Computed values

| Compound | Space group | Case | Theory | Remark | Result | measured |
|---|---|---|---|---|---|---|
| CrSi2-type TaGe2 | - | - | PET-MAD-S 1.6 (machine-learned potential) | - | volume per atom 15.9 Å³/atom | volume 15.79 Å³/atom (diffraction) |
| CdI2-type SiS2 | - | Se substitutional on S, 5.56% Se | HSE06+D3 | - | calculated max. energy gap near EF 2.121 eV; calculated energy gap between occupied and unoccupied states 2.121 eV | - |
| V2ScB6(10-10) surface | P6/mmm | 18.1 Å film | MVS | - | density of states N(E) averaged over approximately EF ± 0.2 eV 0.269 states/eV per atom | - |
| ZnMn3C2 | P6_3/mmc | neutral Mn vacancy defect (3-fold site), 48-atom cell | PBEsol | - | density of states N(E) averaged over approximately EF ± 0.4 eV 0.582 states/eV per atom; spin polarization around the Fermi energy -10.05 %; total spin magnetic moment of the cell 38.67 μB; max. atomic spin moment ms 1.938 μB | - |
| Mg2YAu2 | I4/mmm | Ga substituting for Au, 1 in 10 | r2SCAN+SOC | - | density of states N(E) averaged over approximately EF ± 0.4 eV 0.482 states/eV per atom | - |
| CoFe6Ge | P4/mmm | - | optB86b-vdW | - | density of states N(E) averaged over approximately EF ± 0.4 eV 0.896 states/eV per atom; spin polarization around the Fermi energy -18.85 %; max. atomic spin moment ms 2.334 μB | - |
| Ga3In4P6As | R3m | B substitutional on Ga (site 1 of 3), 1 in 9 | OFR2 | - | calculated energy gap between occupied and unoccupied states 0.134 eV | - |
| AlLiSe2(010) surface | Pna2_1 | 12.4 Å film | PBEsol | - | surface energy σ 0.50 J/m^2 | - |
| orthorhombic Ba2SiO4 | - | Nb substitutional on Si, 1 in 4 | r²SCAN | - | length of lattice vector a 7.533 Å; unit-cell edge length b 5.869 Å; c-axis length 10.60 Å; average of the 4 shortest interatomic distances from the doping site 1.896 Å; volumetric strain based on volume per atom 4.650 % | - |
| Ca5Cu2In | Fmmm | neutral Ca vacancy (9-fold site), 32-atom cell, from the pure elements | vdW-DF2 | doubtful: it includes the strain energy of another functional's geometry | formation enthalpy 1.08 eV | - |
| Mg3AuZn2 | P4/mmm | (110) surface, 9.3 Å film | PBEsol | - | calculated band gap Eg 0.00 eV | - |
| Mn3Nb2Ge | P6_3/mmc | Bi substitutional on Ge, 16.7% Bi | PBEsol | - | density of states N(E) averaged over approximately EF ± 0.4 eV 1.065 states/eV per atom; spin polarization around the Fermi energy 43.39 %; total spin magnetic moment of the cell 17.39 μB; max. atomic spin moment ms 1.157 μB | - |
| AuInAs2 | C2/m | - | optB86b-vdW | doubtful: it includes the strain energy of another functional's geometry | heat of formation -0.11 eV atom⁻¹ | - |
| Hg2Cd2MgS5 | I-4m2 | Sb substitutional on Mg, 1 in 5 | HSE06 | doubtful: it includes the strain energy of another functional's geometry | energy of substitution 4.70 eV | - |
| Ga4CuNi2Y(11-20) surface | R-3m | 6.1 Å film | LDA | - | work function φ 4.53 eV | - |
| HfTiV2O8 | - | (100) film, about 10 Å thick (on the ordered crystal's own axes), with Se for the outermost O | r²SCAN | - | density of states N(E) averaged over approximately EF ± 0.2 eV 0.348 states/eV per atom; spin polarization around the Fermi energy 84.08 %; max. atomic spin moment ms 1.382 μB | - |
| Ni8Mn3Sc | P3m1 | Mo substitutional on Mn (next to 3 Mn, 12 Ni and 1 Sc), 1 in 9 | MACE-MPA-0 (machine-learned potential) | - | energy of substitution 0.37 eV | - |
| SnGa8(110) surface | I4/mmm | 12.3 Å film | SevenNet-0 (machine-learned potential) | - | surface energy σ 0.33 J/m^2 | - |
| Ta2Fe3Ga | P63/mmc | (10-10) surface, 4.2 Å film | HSE06 | - | density of states N(E) averaged over approximately EF ± 0.2 eV 0.432 states/eV per atom; spin polarization around the Fermi energy 6.38 %; max. atomic spin moment ms 3.456 μB | - |
| CaNa2GeBr6 | R3 | Se substitutional on Br (site 1 of 2), 1 in 18 | vdW-DF-C09 | - | calculated max. energy gap near EF 2.729 eV; calculated energy gap between occupied and unoccupied states 0.203 eV | - |
| Ni2As | Fm-3m | (111) surface, 12.5 Å film | HSE06 | - | work function φ 4.74 eV | - |
| Zn9Sc2Ca(100) surface | C2/m | 8.5 Å film | r²SCAN | - | density of states N(E) averaged over approximately EF ± 0.2 eV 0.625 states/eV per atom | - |
| MnZrGe2 | P4/nmm | Zn substitutional on Mn, 1 in 8 | r²SCAN | - | length of lattice vector a 3.813 Å; c-axis length 9.579 Å; average of the 8 shortest interatomic distances from the doping site 2.642 Å | - |
| NbW6Mo5 | Immm | (001) surface, 6.7 Å film | r2SCAN+SOC | - | work function φ 4.79 eV | - |